Calculated properties

LiCuO2 (C2/m) | WC | V/N 9.3 A^3/atom
SnF$_{2}$ (Fm$\bar{3}$m, no. 225) | GGA-PBEsol | V/N 16.2 A^3/atom [lab value: SnF2 (P212121): volume = 18.11 Å³/atom (diffraction)]